Sn3Ge5 in Pm, +1.5% shear strain between [100] and [010]
functional: MACE-MPA-0+D3(BJ) (machine-learned potential)
energy relative to the unstrained cell: 0.441 meV/atom
shear stress: 0.352 GPa

Ag2K2SeTe in P4mm, tetragonal, +0.8% uniaxial strain parallel to [001]
functional: PET-OMat-S+D3(BJ) (machine-learned potential)
remark: without LO-TO splitting
top optical phonon: 148 cm⁻¹

1T-HfS2 in P-3m1, +2.4% biaxial strain in the (0001) plane, other dimensions held
functional: PET-MAD-S 1.6+D3(BJ) (machine-learned potential)
energy relative to the unstrained cell: 12.72 meV/atom
mean in-plane stress, positive in tension: 3.619 GPa

Nb7V in P2/m, monoclinic, +1.6% uniaxial strain parallel to [010]
functional: GGA-PBEsol
volume: 17 Å³ per atom

NiTa2 in Fm-3m, cubic
functional: GGA-PBEsol
lattice constant a: 5.886 Å
density: 13.70 g/cm³
mean distance to the nearest neighbour: 2.549 Å
shortest distance from Ta to its first shell of neighbours: 2.549 Å
longest distance from Ta to its first shell of neighbours: 2.549 Å

W2SSe3 in P-3m1
functional: PBE+D3(BJ)
hole mass (harmonic mean over directions): 0.850 m_e

MoN2Nb in P4/mmm, tetragonal
functional: BLYP
remark: doubtful
mean Fermi velocity: 5.323 10⁵ m/s

NbS2Se2W in P-6m2, hexagonal, +3% (0001) biaxial strain, out-of-plane dimension fixed
functional: PBE+D3(BJ)
mean distance to the nearest neighbour: 2.522 Å
shortest distance from W to its first shell of neighbours: 2.460 Å
longest distance from W to its first shell of neighbours: 2.460 Å

Mo4S5SeTe2 in P3m1
functional: LDA
remark: doubtful: it includes the strain energy of another functional's geometry
energy of formation: -0.8 eV per atom

Cd3B2Ge3C2 in P-6m2
functional: GGA-PBEsol
volume: 15 Å³ per atom

SrSc2TiO6 in Pmc21
functional: GGA-PBEsol
remark: doubtful
hole mass (harmonic mean over directions): 2.090 m_e

AgLuS2 in I4_1/amd, tetragonal, (100) biaxial strain, ε = -1.6%
functional: PET-OMat-S (machine-learned potential)
volume: 21 Å³ per atom

LiO8Ta3 in Pmmn, orthorhombic
functional: SevenNet-l3i5 (machine-learned potential)
remark: without LO-TO splitting
top optical phonon: 977 cm⁻¹

HgLi2SiTe4 in I-42m, tetragonal
functional: GGA-PBEsol
remark: doubtful
hole mass (harmonic mean over directions): 0.306 m_e

CN2NbTa2 in Pm, monoclinic, +2.25% [010] uniaxial strain, lateral dimensions fixed
functional: GGA-PBEsol
density of states within about 0.2 eV of the Fermi level: 0.224 states/eV per atom

AsGa3PSb in Imm2, orthorhombic
functional: PET-OMat-S (machine-learned potential)
elastic Debye temperature: 303.9 K

Ag2S6TeV3 in P-62m, hexagonal
functional: LDA
volume: 17 Å³ per atom
measured: volume = 17.74 Å³/atom (293 K, diffraction)

AgOSbTe in P3m1, trigonal, at p = 6 GPa
functional: PBE+D3(BJ)
remark: doubtful
density of states within about 0.4 eV of the Fermi level: 0.409 states/eV per atom

L12 Pt3Pb in Pm-3m
functional: LDA
density of states within about 0.2 eV of the Fermi level: 0.276 states/eV per atom
mean Fermi velocity: 3.116 10⁵ m/s

Fe2O9Se3 in P6_3/m, hexagonal, +3% uniaxial strain parallel to [0001]
functional: r²SCAN
remark: not the ground state
net moment: 0.7 μB per atom

GaSbSe2Te, ultrathin sheet
functional: GGA-PBEsol
remark: without LO-TO splitting
top optical phonon: 218 cm⁻¹

rutile molybdenum dioxide, P = 5 GPa, relaxed from Pnnm
functional: GGA-PBE
density: 6.228 g/cm³
mean distance to the nearest neighbour: 1.996 Å
shortest distance from Mo to another atom: 1.996 Å
measured: MoO2 (tugarinovite, P21/c) at ambient pressure: density = 6.46 g/cm³

SSe5TiZr2 in Cm, monoclinic, +1% uniaxial strain parallel to [010]
functional: r2SCAN+D3(BJ)
lattice constant a: 13.75 Å
lattice constant b: 3.728 Å
lattice constant c: 8.759 Å
density: 5.050 g/cm³
mean distance to the nearest neighbour: 2.578 Å
shortest distance from S to its first shell of neighbours: 2.429 Å

HfMoP2 in Imm2, orthorhombic, -0.8% uniaxial strain parallel to [001]
functional: GGA-PBE
longest distance from Hf to its first shell of neighbours: 2.608 Å
mean transverse strain: 0.224 %